{"compound": "LiYbW2O8", "space_group": "P2/c", "method": "revPBE", "site-resolved spin magnetic moment of Yb [μB]": 0.80}
{"compound": "trigonal BaCu₂GeS₄", "space_group": "P3₁21", "method": "LAK", "average volume per atom [Å³/atom]": 23, "observed": "BaCu2GeS4 (P31): volume 21.65 Å³/atom (diffraction)"}
{"compound": "Li2B4O7", "space_group": "I41cd", "method": "rVV10", "cell length a [angstrom]": 9.503, "cell length c [angstrom]": 10.413, "observed": "a = 9.475, c = 10.283 Å (single crystal)"}
{"compound": "trirutile ZnTa₂O₆", "method": "r2SCAN meta-GGA", "low-frequency dielectric constant": 39, "observed": "ZnTa2O6 (Pbcn): static permittivity 38 (ceramic, at microwave frequency)"}
{"compound": "orthorhombic GeS", "space_group": "Pnma", "system": "geometry from r2SCAN plus rVV10 nonlocal correlation", "method": "HSE06 hybrid DFT", "theoretical bandgap energy [eV]": 1.7, "observed": "band gap 1.77 eV (298 K)"}
{"compound": "monoclinic CaTe₂O₅", "space_group": "P2₁/c", "method": "HSEsol", "average volume per atom [Å³/atom]": 17, "observed": "volume 16.87 Å³/atom (293 K, diffraction)"}
{"compound": "trigonal SrCd₂Sb₂", "space_group": "P3̄m1", "method": "HSEsol", "formation energy from the elements [eV per atom]": -0.6}
{"compound": "tetragonal CeCoIn₅", "space_group": "P4/mmm", "method": "r2SCAN meta-GGA", "cell length a [angstrom]": 4.635, "cell length c [angstrom]": 7.492, "observed": "a = 4.62, c = 7.56 Å (powder X-ray diffraction)"}
{"compound": "olivine LiMgPO₄", "method": "r2SCAN+D4", "formation energy from the elements [eV per atom]": -2.8}
{"compound": "BeI2", "space_group": "I41/acd", "method": "BEEF-vdW, with its ensemble's spread", "formation energy from the elements [eV per atom]": -0.6, "observed": "BeI2 (phase not stated): formation enthalpy -192.5 kJ/mol (298.15 K)"}
{"compound": "rynersonite (CaTa₂O₆)", "method": "r2SCAN+rVV10", "cell length a [angstrom]": 11.059, "unit cell dimension b [angstrom]": 7.484, "cell length c [angstrom]": 5.338, "observed": "a = 11.068, b = 7.505, c = 5.378 Å (diffraction, on the paper's own axes)"}
{"compound": "rhodochrosite (MnCO₃)", "method": "r2SCAN+U", "remark": "in its own antiferromagnetic order", "magnetic moment [μ_B/atom]": 0.0}
{"compound": "AlB2-type ZrB₂", "method": "DFT (PBEsol)", "aggregate shear modulus [GPa]": 242, "isotropic Young's modulus [GPa]": 550, "ν (polycrystalline)": 0.135, "elastic stiffness c11 [GPa]": 586, "elastic stiffness c12 [GPa]": 58.2, "elastic stiffness c13 [GPa]": 130, "observed": "shear modulus 225 GPa (298 K, common value for TiB2, ZrB2 and HfB2), Young's modulus 503 GPa (297 K), Poisson's ratio 0.135 (single crystal, 300 K, rectangular parallelepiped resonance), C11 567.8 GPa (single crystal, 300 K), C12 56.9 GPa (single crystal, 300 K), C13 121 GPa (hexagonal)"}
{"compound": "β-RuP4", "space_group": "P-1", "method": "B3LYP", "cell length a [angstrom]": 4.786, "unit cell dimension b [angstrom]": 7.254, "cell length c [angstrom]": 7.632, "interaxial angle alpha [deg]": 111.07, "angle β between lattice vectors a and c [deg]": 90.37, "lattice angle γ [deg]": 100.50, "observed": "a = 4.713 Å (diffraction, on the paper's own axes)"}
{"compound": "L12 CoPt₃", "method": "BLYP", "aggregate shear modulus [GPa]": 65.2, "isotropic Young's modulus [GPa]": 175, "ν (polycrystalline)": 0.346, "elastic stiffness c11 [GPa]": 259, "elastic stiffness c12 [GPa]": 155, "elastic stiffness c13 [GPa]": 155, "observed": "C11 297 GPa (L12 ordered (Cu3Au type), single crystal, 300 K, inelastic neutron scattering)"}
{"compound": "hexagonal Mn₃Sn", "space_group": "P6₃/mmc", "method": "optB88-vdW", "longitudinal elastic wave velocity [km s⁻¹]": 4.67, "vT [km s⁻¹]": 2.45, "Debye temperature (ΘD) [K]": 333}
{"compound": "delta-Er₂S₃", "space_group": "P2₁/m", "method": "r2SCAN meta-GGA", "remark": "4f levels left out", "theoretical bandgap energy [eV]": 1.8, "observed": "band gap 2.58 eV (monoclinic, single crystal)"}
{"compound": "α-Al", "method": "PET-MAD, Reuss's bound at 300 K, on a structure that the potential relaxed and DFT didn't", "K0 [GPa]": 78, "observed": "bulk modulus 75 GPa (293 K)"}
{"compound": "hexagonal Mn₅Si₃", "space_group": "P6₃/mcm", "method": "DFT-LDA", "formation energy from the elements [eV per atom]": -0.4, "observed": "formation enthalpy -231 kJ/mol, or -0.299 eV/atom (298 K)"}
{"compound": "monoclinic Ni₃Sn₄", "space_group": "C2/m", "method": "BLYP", "elastic stiffness c33 [GPa]": 116, "elastic stiffness c44 [GPa]": 44.5, "elastic stiffness c66 [GPa]": 36.2}
{"compound": "FeAl₂O₄ spinel", "method": "revPBE+D3", "remark": "D3 may have made this false", "site-resolved spin magnetic moment of Fe [μB]": 3.15}
{"compound": "jeppeite (K₂Ti₆O₁₃)", "space_group": "C2/m", "method": "RPBE", "average volume per atom [Å³/atom]": 13, "observed": "volume 12.73 Å³/atom (diffraction)"}
{"compound": "A15 V3Ir", "space_group": "Pm-3n", "method": "PBE+D3", "formation energy from the elements [eV per atom]": -0.5}
{"compound": "orthorhombic Sr₂(VO)₃(SeO₃)₅", "space_group": "Pnma", "method": "PBE+U", "average volume per atom [Å³/atom]": 15, "observed": "volume 14.57 Å³/atom (293 K, diffraction)"}